Calculated properties

1. cubic NaCsGeCl₆ (#216): HSE06@PBE computed smallest direct gap 2.798 eV
2. orthorhombic MgInP₂C₂ (#25), constrained to the MgInB₂C₂ lattice: GGA-PBEsol mean distance to the nearest neighbour 1.882 Å, mean distance from the P site to its 3 nearest neighbours 1.794 Å
3. open-framework Si (Si24) (Cmcm): spline MEAM (force field) transverse speed of sound in a polycrystal 4.633 km/s, elastic Debye temperature 559.3 K; vs expt.: Si (Fd-3m): transverse speed of sound = 5.41 km/s; Si (phase not stated): Debye temperature = 658 K (1 to 100 K, calorimetric)
4. orthorhombic rubidium zinc vanadium fluoride RbZnVF₆ (#74): r²SCAN net moment 0.2 μB/atom
5. rhombohedral tantalum niobium vanadium carbide Ta₂NbVC₃ (#160), pressure: 5 GPa: GGA-PBEsol density of states within about 0.2 eV of the Fermi level 0.431 states/eV per atom
6. ZnSnGe2O4 (Cm): DFT-LDA hole mass (harmonic mean over directions) 1.469 m_e
7. CuSbSe2 (R3m): PET-OMAD-S (machine-learned potential) volume 25 Å³/atom
8. monoclinic ordered Hf₀.₂₅Zr₀.₅Ti₀.₂₅O₂ (#8), pressure: 12 GPa: GGA-PBE longest distance from Hf to its first shell of neighbours 2.094 Å, change in volume -6.068 %
9. hexagonal InN: r²SCAN+rVV10 elastic constant C44 49.91 GPa, Poisson's ratio (Hill average) 0.328, Vickers hardness (empirical estimate) 8.404 GPa, longitudinal speed of sound in a polycrystal 5.617 km/s, transverse speed of sound in a polycrystal 2.843 km/s, elastic Debye temperature 380.3 K; vs expt.: Vickers hardness = 11.2 GPa, Debye temperature = 660 K (wurtzite, calorimetric, calorimetry); InN (P63mc): C44 = 55 GPa (film, grazing-incidence inelastic x-ray scattering)
10. orthorhombic intermetallic AuAg₂In₂ (#41), pressure: 4 GPa: r²SCAN longest distance from Ag to its first shell of neighbours 3.142 Å, change in volume -4.821 %
11. orthorhombic BaSrZrPbO₆ (#47), constrained to the BaSrZrTiO₆ lattice: r²SCAN mean electron mass 0.33 m_e
12. B1 NaI, +0.5% biaxial strain parallel to (111): GGA-PBEsol mean electron mass 0.26 m_e
13. rhombohedral Sb₂CoFeO₆ (#146): LDA+U largest spin moment on one atom 4.160 μB
14. Sn2GeSi (P-4m2): GGA-PBEsol energy of formation 0.1 eV/atom
15. anti-CdCl2-type Cs2O (R-3m), at 4 GPa: r²SCAN lattice constant a 3.999 Å, lattice constant c 18.41 Å, density 5.508 g/cm³, mean distance to the nearest neighbour 2.767 Å, shortest distance from Cs to its first shell of neighbours 2.767 Å, longest distance from Cs to its first shell of neighbours 2.767 Å; vs expt.: Cs2O (anti-CdCl2 type, R-3m) at ambient pressure: a = 4.25, c = 18.967 Å; Cs2O (hexagonal, R-3m) at ambient pressure: density = 4.65 g/cm³ (298 K)
16. tetragonal ordered Zn₀.₅Hg₀.₅S (#115), [100] axis strained by +1.5%, remaining dimensions unchanged: Stillinger-Weber (force field) lowest optical phonon at the zone centre (negative if imaginary) 89.37 cm⁻¹